First-principles data

| formula | space group | system | theory | remark | volume [Å³/atom] | experimental value |
|---|---|---|---|---|---|---|
| SrAu₂Ga₂ | #129 | - | PET-OMAD-S (machine-learned potential) | - | 21 | - |
| WFe₂Pt | #119 | - | r²SCAN | doubtful | 13 | - |
| cubic barium zirconium oxide | - | started as Pm-3m | PBEsol | - | 15 | volume 14.73 Å³/atom (diffraction) |
| MgTiO3 | R32 | R32 order with 75% unlike pairs | HSE06 | - | 10 | MgTiO3 (R-3): volume 10.26 Å³/atom (diffraction) |
| NaBaTiBiO₆ | #216 | +1% biaxial strain in the (001) plane | LDA | - | 13 | - |
| Hf₃ZrCN₂ | #160 | - | PBEsol | - | 13 | - |
| K7Li5Sb4O16 | P2 | - | SevenNet-0 (machine-learned potential) | - | 15 | - |
| Co3NiCu2 | P4mm | -0.5% biaxial strain in the (001) plane | r²SCAN | - | 11 | - |
| Pb3SeOI2 | Cm | - | SevenNet-0 (machine-learned potential) | - | 35 | - |
| MgTa2S4 | Imm2 | at 4 GPa | r²SCAN | - | 18 | - |
| C4H14F2CoN2O6 | P21/c | - | PET-OMat-S (machine-learned potential) | - | 9 | - |
| Pb₅Ge₃O₈ | #8 | - | HSE06 | - | 19 | - |
| Hf₃TiP₄ | #156 | - | PBEsol | - | 17 | - |
| Pt2NiAuAl6 | P3m1 | - | optPBE-vdW | - | 16 | - |
| RuAsSe | P21 | +3% biaxial strain in the (001) plane | HSE06 | - | 18 | - |
| Mg₆S₃SeTe₂ | #8 | - | PET-OMat-S (machine-learned potential) | - | 27 | - |
| Co2Pt3Ni2 | Cm | - | r²SCAN | - | 13 | - |
| C₂ZnN₂Te₂ | #12 | at 0.5 GPa | vdW-DF3-opt2 | - | 22 | - |
| VPt₈ | #139 | - | PBEsol | - | 15 | - |
| As4SeS2 | R-3m | - | rVV10 | - | 23 | - |
| SnPbAs₂ | #160 | - | BEEF-vdW | - | 27 | - |
| Hg₃ZnS₂Te₂ | #156 | -1.2% biaxial strain in the (0001) plane | vdW-DF2 | - | 32 | - |
| MgScIr₄ | #216 | - | r²SCAN | - | 17 | - |
| NaHg₂GaS₄ | #121 | +0.75% biaxial strain in the (001) plane | PBEsol | - | 24 | - |
| Ti₃Mo₂Al | #123 | at 4 GPa | PBEsol | - | 15 | - |
| C₂₀H₁₆Br₂ | #2 | +0.75% biaxial strain in the (001) plane | rVV10 | - | 10 | unstrained C20H16Br2 (P-1): volume 10.60 Å³/atom (133 K, diffraction) |
| PtCuAl | #74 | at 2.5 GPa | PET-OMat-S (machine-learned potential) | - | 14 | - |
| ZnCrSi₄O₁₀ | #130 | - | r²SCAN | - | 12 | - |
| CaC₄O₄ (calcium squarate) | #141 | - | MACE-MPA-0 (machine-learned potential) | - | 14 | - |
| Ba₅Ga₅Sn | #187 | - | r²SCAN | - | 31 | - |
| Hf₂B₃ | #63 | - | PET-OMat-S (machine-learned potential) | - | 11 | - |
| CoNiAl₆ | #160 | - | PBEsol | - | 14 | - |